First-principles data

| compound | symmetry | case | functional | V/N [Å3/atom] | expt. |
|---|---|---|---|---|---|
| CsLuS2 | P63/mmc | - | PET-OMAD-S+D3(BJ) (machine-learned potential) | 25.6 | - |
| GeMg2O2Te2 | #8 | - | DFT-PBEsol | 20.3 | - |
| K2BaGeO4 | I-4 | at 6 GPa | DFT-PBEsol | 16.8 | - |
| C2Ge3 | #44 | at 4 GPa | GFN1-xTB (tight binding) | 14.2 | - |
| LaRu3Si2 | P6/mmm | -3% uniaxial strain along [0001] | MACE-MPA-0 (machine-learned potential) | 16.9 | unstrained LaRu3Si2 (P63/m): volume = 16.55 Å³/atom (diffraction) |
| tetragonal HfO2 | - | +2% biaxial strain in the (001) plane | DFT-PBEsol | 11.3 | unstrained HfO2 (P21/c): volume = 11.53 Å³/atom (diffraction) |
| Al2MgO6Sn | #164 | -1% biaxial strain in the (0001) plane | vdW-DF2 | 12.1 | - |
| CrFeAl2Ge2 | P-4m2 | +2% biaxial strain in the (100) plane | PET-OMat-S (machine-learned potential) | 15.4 | - |
| O2Si | #198 | - | MACE-MPA-0 (machine-learned potential) | 15.9 | volume = 15.29 Å³/atom (diffraction) |
| Zr3C2 | P63/mmc | - | DFT-PBEsol | 15.4 | - |
| Heusler InMgNi2 | - | -1.5% biaxial strain in the (001) plane | AM05 | 14.1 | - |
| S4SnZr | #10 | -1% uniaxial strain along [001] | PBE+D3(BJ) | 22.2 | - |
| ordered Mg2Si0.5Ge0.5 | #123 | -3% uniaxial strain along [100] | PET-MAD-S 1.6+D3(BJ) (machine-learned potential) | 20.5 | - |
| ordered Ge0.25Si0.75 | #25 | at 1 GPa | PET-OMAD-S (machine-learned potential) | 20.4 | - |
| CaIn2 | #194 | +1% biaxial strain in the (10-10) plane | PET-OMat-S (machine-learned potential) | 28.2 | - |
| AuGaH6Rb2 | #225 | - | PET-MAD-S 1.6 (machine-learned potential) | 12.6 | - |
| AsIn3P2 | #156 | - | PET-OMAD-S (machine-learned potential) | 26.3 | - |
| AgW | #65 | - | PET-MAD-S 1.6 (machine-learned potential) | 16.4 | - |
| SnTe | Cmcm | - | rev-vdW-DF2 | 31.8 | SnTe (Fm-3m): volume = 31.55 Å³/atom (diffraction) |
| Al4TbY | #191 | -2.4% biaxial strain in the (11-20) plane | DFT-PBEsol | 19.7 | - |
| Mo2ReS6 | #8 | -3% biaxial strain in the (001) plane | PBE+D3(BJ) | 16.3 | - |
| GeO3Zn2 | #156 | - | MACE-MPA-0 (machine-learned potential) | 13.9 | - |
| Ag5CuSn2 | #6 | -1.5% uniaxial strain along [001] | PET-MAD-S 1.6 (machine-learned potential) | 18.0 | - |
| Si2GeSn | P3m1 | - | DFT-PBE | 24.9 | - |
| zinc-blende GaN | - | - | DFT-r2SCAN | 11.4 | GaN (P63mc): volume = 11.52 Å³/atom (diffraction) |
| CrO6W | #123 | at 3 GPa | PET-OMat-S (machine-learned potential) | 13.4 | - |
| TlInAs2 | P4/mmm | - | DFT-r2SCAN | 25.7 | - |
| TiTaO4 | Pmn21 | +1% biaxial strain in the (100) plane | PET-OMat-S (machine-learned potential) | 11.6 | - |
| ordered Ga0.25Al0.75As | #9 | - | DFT-r2SCAN | 22.9 | - |
| Ag2KSbTe4 | #121 | - | DFT (LDA) | 34.6 | - |
| Ge2N4Si | #122 | - | PET-OMat-S (machine-learned potential) | 11.0 | - |
| In2SSe2 | #156 | at 1.5 GPa | PBE+D4 | 23.8 | - |